crystal  space group  system  functional  remark  result  measured
Cd2SeTe  P-4m2  -  HSE06@PBE  -  calculated E_gap 1.2 eV  -
Ba2CaWO6  I4/m  +2.4% biaxial strain in the (110) plane  DFT (PBE)  -  calculated Eg^dir 2.802 eV  unstrained Ba2CaWO6 (I4/m): band gap = 3.6 eV (powder, diffuse reflectance)
Be3VO4  Pm-3m  -  HSE06 hybrid DFT  -  total magnetic moment per atom 0.0 Bohr magnetons per atom  -
CoPt2NiSi4  Pm  fixed CoPt2NiGe4 cell  r2SCAN meta-GGA  -  density of states N(E) averaged over approximately EF ± 0.2 eV 0.342 states/eV per atom  -
Rb6MnO4  P63mc  -  PBE+U  -  mean atomic volume 23 Å³/atom  -
Ru2PtNi  P3m1  -0.5% biaxial strain in the (0001) plane  DFT-LDA  doubtful: the average over energy may be far from the value at the Fermi level itself, and can even change the other way  density of states N(E) averaged over approximately EF ± 0.2 eV 1.285 states/eV per atom  -
ScNbMo2Fe2  Imm2  -0.5% [010] uniaxial strain  DFT (PBEsol)  -  a 5.041 Å; b lattice parameter 5.132 Å; c 6.888 Å; density ρ 8.228 g/cm^3; mean nearest-neighbour distance 2.612 Å; shortest Nb nearest-neighbour distance 2.873 Å  -
IrNi5Cu2Al8  Cmmm  +2.4% [100] uniaxial strain  DFT (PBE)  -  density of states N(E) averaged over approximately EF ± 0.4 eV 0.366 states/eV per atom  -